First-principles data

At the r²SCAN level, SrAg2Al3 (P6/mmm) shows a unit-cell edge length a of 5.628 Å and a cell parameter along the c axis of 4.415 Å. At the r²SCAN level, Mn replacing Ta (Mn_Ta) in L12 TaRh3 (sublattice concentration 1/8) shows a unit-cell edge length a of 3.859 Å, an average distance from the dopant site to its 12 nearest neighbors of 2.736 Å and a relative change in mean atomic volume of -0.372 %. At the r²SCAN level, RbCdZrF7 (Cmcm) shows a unit-cell edge length a of 6.825 Å, a length of lattice vector b of 11.09 Å and a cell parameter along the c axis of 8.524 Å. When it is measured, a = 6.78 Å (single crystal, single-crystal X-ray diffraction, on the paper's own axes). According to HSE06, Sn replacing Si (Sn_Si) in melilite-type Ba2MgSi2O7 (sublattice concentration 1/8) has a unit-cell edge length a of 8.262 Å, a cell parameter along the c axis of 5.481 Å, an average distance from the dopant site to its 4 nearest neighbors of 1.938 Å and a relative change in mean atomic volume of 2.227 %.